[DFT-r2SCAN] Th2PON (P3m1): volume = 19.4 Å^3/atom
[r²SCAN+rVV10] HI (P-42_1c): volume = 28.0 Å^3/atom; vs measured: HI (C2/c): volume = 28.91 Å³/atom (diffraction)